Calculated properties

Cs₂SrInSb₂ (space group Ibam, No. 72)
functional: r2SCAN+rVV10
magnitude of e²qQ/h at the Sr site: 26.9 MHz
maximum strontium nuclear quadrupole resonance (NQR) frequency: 4.47 MHz
EFG tensor eigenvalue V_zz for In: -3.06 ×10²¹ V/m²
In-site field-gradient asymmetry parameter: 0.46
magnitude of e²qQ/h at the In site: 57.1 MHz
maximum indium nuclear quadrupole resonance (NQR) frequency: 9.36 MHz

Sr2Pd2Cu (space group C2/c)
functional: DFT-r2SCAN
magnitude of e²qQ/h at the Pd site: 196 MHz
maximum palladium nuclear quadrupole resonance (NQR) frequency: 52.6 MHz
EFG tensor eigenvalue V_zz for Cu: -4.07 ×10²¹ V/m²
Cu-site field-gradient asymmetry parameter: 0.32
magnitude of e²qQ/h at the Cu site: 21.7 MHz
maximum copper nuclear quadrupole resonance (NQR) frequency: 11.0 MHz

La6As2P3S (space group C2/m)
functional: r2SCAN+rVV10
magnitude of e²qQ/h at the S site: 1.00 MHz
maximum sulfur nuclear quadrupole resonance (NQR) frequency: 0.540 MHz

V₆PtAs (space group Pm3̄, No. 200)
functional: DFT-r2SCAN
magnitude of e²qQ/h at the As site: 3.74 MHz
maximum arsenic nuclear quadrupole resonance (NQR) frequency: 1.94 MHz

LaNiIr (space group C2/m, No. 12)
functional: DFT-r2SCAN
magnitude of e²qQ/h at the Ni site: 15.9 MHz
maximum nickel nuclear quadrupole resonance (NQR) frequency: 9.00 MHz

C₇H₇Cl₂CuNO (space group P1̄, No. 2)
functional: r2SCAN+rVV10
magnitude of e²qQ/h at the Cu site: 55.7 MHz
maximum copper nuclear quadrupole resonance (NQR) frequency: 28.2 MHz
EFG tensor eigenvalue V_zz for O: -12.9 ×10²¹ V/m²
O-site field-gradient asymmetry parameter: 0.12
magnitude of e²qQ/h at the O site: 8.00 MHz
maximum oxygen nuclear quadrupole resonance (NQR) frequency: 2.39 MHz

Ba2RuO5 (space group P4/mmm)
functional: DFT-r2SCAN
magnitude of e²qQ/h at the Ru site: 12.9 MHz
maximum ruthenium nuclear quadrupole resonance (NQR) frequency: 3.87 MHz

UNI (space group P4/nmm, No. 129)
functional: r2SCAN+rVV10
magnitude of e²qQ/h at the I site: 38.4 MHz
maximum iodine nuclear quadrupole resonance (NQR) frequency: 11.5 MHz

CaPtZn₂ (space group Pnma, No. 62)
functional: DFT-r2SCAN
magnitude of e²qQ/h at the Zn site: 28.0 MHz
maximum zinc nuclear quadrupole resonance (NQR) frequency: 7.97 MHz

Ca₂Cu₃Ga₄Al (space group P4̄m2, No. 115)
functional: DFT-r2SCAN
magnitude of e²qQ/h at the Al site: 2.93 MHz
maximum aluminum nuclear quadrupole resonance (NQR) frequency: 0.879 MHz

Nb₂MoSe₆ (space group C2/m, No. 12)
functional: r2SCAN+rVV10
magnitude of e²qQ/h at the Mo site: 5.47 MHz
maximum molybdenum nuclear quadrupole resonance (NQR) frequency: 1.58 MHz

SrCaMg₃₀O₃₂ (space group P4/mmm, No. 123)
functional: DFT-r2SCAN
magnitude of e²qQ/h at the Ca site: 0.823 MHz
maximum calcium nuclear quadrupole resonance (NQR) frequency: 0.176 MHz

Pd8Al2S (space group C2/m)
functional: DFT-r2SCAN
magnitude of e²qQ/h at the S site: 1.64 MHz
maximum sulfur nuclear quadrupole resonance (NQR) frequency: 0.828 MHz

HfCu₉In₂ (space group R3̄m, No. 166)
functional: DFT-r2SCAN
magnitude of e²qQ/h at the In site: 13.9 MHz
maximum indium nuclear quadrupole resonance (NQR) frequency: 2.32 MHz

Ba₂CuAg₃Sb₄ (space group P4̄m2, No. 115)
functional: r2SCAN+rVV10
magnitude of e²qQ/h at the Cu site: 0.852 MHz
maximum copper nuclear quadrupole resonance (NQR) frequency: 0.426 MHz

V₂MnGa (space group Immm, No. 71)
functional: DFT-r2SCAN
magnitude of e²qQ/h at the Mn site: 42.7 MHz
maximum manganese nuclear quadrupole resonance (NQR) frequency: 12.8 MHz
EFG tensor eigenvalue V_zz for Ga: 3.70 ×10²¹ V/m²
Ga-site field-gradient asymmetry parameter: 0.63
magnitude of e²qQ/h at the Ga site: 15.3 MHz
maximum gallium nuclear quadrupole resonance (NQR) frequency: 8.12 MHz

Ba₂ZnAl₄Si₃ (space group P4̄m2, No. 115)
functional: DFT-r2SCAN
magnitude of e²qQ/h at the Zn site: 15.5 MHz
maximum zinc nuclear quadrupole resonance (NQR) frequency: 4.64 MHz

Zr2Pd (space group I4/mcm)
functional: DFT-r2SCAN
magnitude of e²qQ/h at the Pd site: 77.0 MHz
maximum palladium nuclear quadrupole resonance (NQR) frequency: 23.1 MHz

SrSO4 (space group P21/c)
functional: DFT-r2SCAN
magnitude of e²qQ/h at the S site: 0.908 MHz
maximum sulfur nuclear quadrupole resonance (NQR) frequency: 0.498 MHz
expt.: SrSO4 (Pnma): quadrupole coupling 1.31 MHz (for S, for ³³S, by solid-state NMR)

Na₂BaH₄ (space group Cmcm, No. 63)
functional: r2SCAN+rVV10
magnitude of e²qQ/h at the Ba site: 13.3 MHz
maximum barium nuclear quadrupole resonance (NQR) frequency: 6.68 MHz

Sc₂CoGa₈ (space group P4/mmm, No. 123)
functional: DFT-r2SCAN
magnitude of e²qQ/h at the Co site: 5.53 MHz
maximum cobalt nuclear quadrupole resonance (NQR) frequency: 1.19 MHz

Pd8Ga2Al (space group Immm)
functional: DFT-r2SCAN
magnitude of e²qQ/h at the Al site: 2.69 MHz
maximum aluminum nuclear quadrupole resonance (NQR) frequency: 0.789 MHz

TiNbZn₆ (space group P4/mmm, No. 123)
functional: DFT-r2SCAN
magnitude of e²qQ/h at the Nb site: 4.66 MHz
maximum niobium nuclear quadrupole resonance (NQR) frequency: 0.777 MHz

La₃ZrP₅ (space group P6₃/mcm, No. 193)
functional: DFT-r2SCAN
magnitude of e²qQ/h at the Zr site: 17.0 MHz
maximum zirconium nuclear quadrupole resonance (NQR) frequency: 5.10 MHz